## Ga3As2Sb [Pm]
r2SCAN results
calculated band gap: 0.23 eV

## TaNbW2 [P2/m]
LAK results
calculated band gap: 0.00 eV

## B4AsN3 [P-43m]
PBEsol results
calculated band gap: 0.41 eV

## Hf3Co3GeSi2 [P-6], [11-20], [0001] shear strain component = +4.5%
PBEsol results
calculated band gap: 0.00 eV

## alpha-caesium chloride [Pm-3m], 2 GPa
GW (G₀W₀@LDA) results
calculated band gap: 7.74 eV
experimental value: CsCl (Pm-3m) at ambient pressure: band gap = 8.3 eV

## LiBaF3 [Pm-3m]
r2SCAN results
calculated band gap: 7.40 eV
experimental value: band gap = 9.8 eV

## Ca3WO6 (tricalcium tungstate) [P2_1/c], (001) plane strained biaxially by +1.6%, remaining dimensions unchanged
HSE06@PBE results
calculated band gap: 4.90 eV
experimental value: unstrained Ca3WO6 (P21/c): band gap = 3.6 eV (powder, diffuse reflectance)

## ordered Cs3P0.5As0.5 [P-6m2]
PBE+D3(BJ) results
calculated band gap: 0.00 eV

## ZnHgS2 [P-4m2], +1.5% uniaxial strain along [100], other dimensions held
HSE06 results
calculated band gap: 1.58 eV

## Sn2SbVO6 [Amm2], in the unit cell of Sn2SbNbO6
PBE results
calculated band gap: 1.23 eV

## rock-salt germanium(II) selenide [Fm-3m], 2 GPa
r²SCAN+rVV10 results
calculated band gap: 0.00 eV
experimental value: GeSe (Pnma) at ambient pressure: band gap = 1.0 eV (single crystal, optical absorption)

## SnSiO4 [F-43m]
PBEsol results
calculated band gap: 2.97 eV

## ordered Hg0.25Zn0.75S0.5Se0.5 [Amm2], ε_biax = +2% in the (010) plane
GLLB-SC results
calculated band gap: 1.44 eV

## LiNbF6 (lithium hexafluoroniobate) [R-3]
PBE0@PBE results
calculated band gap: 8.88 eV

## ZrNBr (zirconium nitride bromide), isolated sheet
PBE results
calculated band gap: 1.81 eV

## LaYO3 (lanthanum yttriate) [P3m1], uniaxial ε_[1-100] = -2.25%, ε_⊥ = 0
PBE0 results
remark: doubtful: the k-points may have missed a band edge, or a crossing of bands
calculated band gap: 6.39 eV